Calculated properties

thallium actinium telluride (TlAc4Te3) in No. 139, (105) facet
functional: r2SCAN+rVV10
work function: 2.90 eV

strontium dinitrate in No. 205
functional: HSE06
calculated band gap: 5.88 eV

scandium molybdenum nitride (Sc3MoN4) in No. 13, O interstitial
functional: r²SCAN
binding energy of one added O atom: -1.11 eV
volume that one added O atom takes up: 11.5 Å³
change of the cell's net moment with one O atom added: 0.00 μB

gallium niobium oxide (GaNb3O9) in No. 26
functional: r²SCAN
electronic permittivity: 5.11
lowest optical vibration at Γ: 38 cm⁻¹
highest vibration at Γ, with the longitudinal shift: 993 cm⁻¹

potassium palladium sulfide (K2PdS2) in No. 71
functional: r2SCAN+rVV10
elongation of the equilibrium shape: 1.654
flatness of the equilibrium shape: 1.18
share of the equilibrium shape on its main form of face: 50 %
mean surface energy of the equilibrium shape: 0.54 J/m²
formation energy of a 5 nm particle: -0.977 eV per atom
sphericity of the equilibrium shape: 0.88

dimagnesium diborate in No. 2
functional: HSE06
volume: 9.5 Å³/atom
observed: volume = 9.52 Å³/atom (296 K, diffraction)

Au2O(SeO3)2 in Pba2
functional: r2SCAN+D4
density: 6.91 g/cm³
energy above competing phases: 4 meV/atom

BZBP in No. 31
functional: G0W0 from r2SCAN
calculated band gap by G0W0: 8.06 eV

Sc5Sb4Te in No. 71
functional: r2SCAN+rVV10
remark: 96% if the elements aren't told apart
share of the equilibrium shape on its main form of face: 63 %

Sr7CdAl12O24Se2 in No. 160
functional: HSE06
volume: 17.3 Å³/atom

Tc-Pd compound TcPd2 in No. 71
functional: r²SCAN
formation energy: 0.07 eV/atom

orthorhombic LuFeO3 in No. 62
functional: r²SCAN
bulk modulus: 198 GPa

Ag2CdSnSe3S in No. 7
functional: the study of doping limits (r2SCAN+rVV10, against HSE06's band edges)
p-type doping limit above the valence-band top: 0.45 eV
n-type doping limit below the conduction-band bottom: 0.12 eV

Ca-Mg-Ag compound Ca2MgAg3 in No. 11
functional: r²SCAN
formation energy: -0.27 eV/atom

cesium silver vanadium sulfide (Cs2AgVS4) in No. 70
functional: r²SCAN
net magnetic moment: 0.00 μB/atom

Sc9Ge3N5 in P-62m
functional: r²SCAN
volume: 15.0 Å³/atom

Y-Bi compound Y5Bi3 in No. 62
functional: r²SCAN
largest atomic moment: 0.17 μB
magnetisation: 0.00 T
size of the spin polarisation at Fermi level: 0.00 %
lead of parallel spins over the best other order: -6 meV per magnetic atom

Sr6CaSn(BO3)6 in No. 148, Br interstitial
functional: the study of a defect (r2SCAN, against HSE06's band edges, with one trapped carrier's self-interaction removed)
defect's formation energy in mid-gap, under the growth that favours it: 3.52 eV
interstitial's formation energy in mid-gap, from its element: 2.44 eV

strontium ruthenium boride (SrRuB) in No. 129, (001) facet
functional: r²SCAN
adsorption energy of H2O by r2SCAN: -0.90 eV
adsorption energy of NH3 by r2SCAN: -0.68 eV
adsorption energy of H2O less that of NH3 by r2SCAN: -0.219 eV

Hf-Pb compound Hf2Pb in No. 139, spin polarisation off
functional: r2SCAN+rVV10
formation energy: -0.09 eV/atom

calcium platinum aluminum silicide (CaPt2AlSi) in No. 129
functional: r²SCAN
shear modulus: 22 GPa
Young's modulus: 61 GPa

Cu2InO4 in I41/a
functional: r2SCAN+U
volume: 10.3 Å³/atom

Hf3Se2 in I4/mmm, (001) surface
functional: r²SCAN
work function: 3.92 eV

palladium copper hydride (Pd2Cu2H) in No. 123
functional: r2SCAN+rVV10
bulk modulus: 178 GPa